Simulation summary

In2O [Pn-3m]
functional: DFT-PBEsol
volume: 21.7 Å³/atom

rock-salt ZrN [Fm-3m]
functional: DFT-PBE
volume: 12.1 Å³/atom
experiment: volume = 11.99 Å³/atom (diffraction)

monoclinic I1 In1 Mg1 S2 [P2/m]
functional: PBE+D3(BJ)
volume: 26.5 Å³/atom

WSiC2 [Cm], -2.4% biaxial strain in the (001) plane
functional: DFT-r2SCAN
volume: 11.2 Å³/atom

tetragonal F4 Sn1 Sr1 [P4/nmm]
functional: DFT (LDA)
volume: 14.7 Å³/atom

hexagonal Mo1 Se8 W3 [P-6m2]
functional: GFN1-xTB (tight binding)
volume: 19.0 Å³/atom

alpha-quartz silica, +0.5% biaxial strain parallel to (0001)
functional: PET-MAD-S 1.6 (machine-learned potential)
volume: 12.8 Å³/atom
experiment: unstrained SiO2 (P3221): volume = 12.56 Å³/atom (diffraction)

monoclinic LiNbO3 (lithium niobate) [C2/m]
functional: SevenNet-l3i5 (machine-learned potential)
volume: 13.0 Å³/atom
experiment: LiNbO3 (R3c): volume = 10.62 Å³/atom (293 K, diffraction)

tetragonal Cd1 Te2 Zn1 [P-4m2]
functional: r2SCAN+D3(BJ)-ATM
volume: 31.3 Å³/atom

tetragonal Cd1 O2 Sn1 [P4mm]
functional: PBE+D3(BJ)
volume: 17.0 Å³/atom

A-type Pr2O3 [P-3m1], +2% biaxial strain in the (10-10) plane
functional: DFT-PBE
volume: 15.6 Å³/atom
experiment: unstrained Pr2O3 (P321): volume = 15.40 Å³/atom (diffraction)

orthorhombic Al1 As6 B5 [Amm2], external pressure of 1 GPa
functional: PBE+D3(BJ)
volume: 17.9 Å³/atom

monoclinic Si1 Sn1 [Cm]
functional: DFT-PBE
volume: 27.4 Å³/atom

MoSSe [P-6m2]
functional: PET-MAD-S 1.6+D3(BJ) (machine-learned potential)
volume: 19.1 Å³/atom

trigonal Cr1 N6 Nb1 Ti4 [P-3m1], uniaxially strained by -0.5% along [0001]
functional: PET-OMat-S (machine-learned potential)
volume: 9.7 Å³/atom

hexagonal Rh1 Ru9 [P-6m2], -1.2% biaxial strain parallel to (0001)
functional: DFT-r2SCAN
volume: 13.3 Å³/atom

tetragonal Al2 Cu1 [I4/mmm], uniaxially strained by +2% along [100]
functional: PET-MAD-S 1.6 (machine-learned potential)
volume: 14.2 Å³/atom
experiment: unstrained Al2 Cu1 (I4/mcm): volume = 14.96 Å³/atom (diffraction)

monoclinic B1 N5 Sc4 [C2/m]
functional: DFT-PBEsol
volume: 10.2 Å³/atom

orthorhombic Al1 B2 Ga3 N6 [Amm2]
functional: rev-vdW-DF2
volume: 12.6 Å³/atom

In3GaO6 [R3]
functional: PET-OMAD-S (machine-learned potential)
volume: 11.9 Å³/atom

orthorhombic Cu1 Pd1 Sn2 [Pnnm]
functional: DFT-PBE
volume: 20.0 Å³/atom

orthorhombic As1 In5 P4 [Imm2], uniaxially strained by +1.5% along [010]
functional: SevenNet-l3i5 (machine-learned potential)
volume: 27.2 Å³/atom

monoclinic Ge3 Se2 Sn1 Te2 [Pm], -1.5% biaxial strain parallel to (001)
functional: rev-vdW-DF2
volume: 26.4 Å³/atom

α-nickel(II) sulfide, +1.2% biaxial strain parallel to (0001)
functional: MACE-MPA-0 (machine-learned potential)
volume: 13.7 Å³/atom
experiment: unstrained NiS (P63/mmc): volume = 13.71 Å³/atom (300 K, diffraction)

AlB2-type niobium diboride [P6/mmm], -1.2% biaxial strain parallel to (0001)
functional: DFT-PBEsol
volume: 9.0 Å³/atom

magnesium metagermanate ilmenite
functional: PBE+D3(BJ)
volume: 10.1 Å³/atom
experiment: volume = 9.67 Å³/atom (diffraction)

trigonal S1 Se3 W2 [P3m1]
functional: GFN1-xTB (tight binding)
volume: 18.3 Å³/atom

CoAuNi2Si4 [Pm], -3% biaxial strain in the (001) plane
functional: PET-OMAD-S (machine-learned potential)
volume: 12.5 Å³/atom

rhombohedral S8 Sn3 Zr1 [R-3m]
functional: PET-OMat-S (machine-learned potential)
volume: 24.3 Å³/atom

tetragonal As4 Ga1 In4 P1 [I4mm], uniaxially strained by -4.5% along [100]
functional: DFT-PBEsol
volume: 21.6 Å³/atom

cubic Pt1 Si1 V6 [Pm-3]
functional: MACE-MPA-0 (machine-learned potential)
volume: 13.3 Å³/atom

monoclinic Hf1 N4 Nb2 Zr1 [P2/m], -1.6% biaxial strain parallel to (001)
functional: PET-OMat-S (machine-learned potential)
volume: 11.3 Å³/atom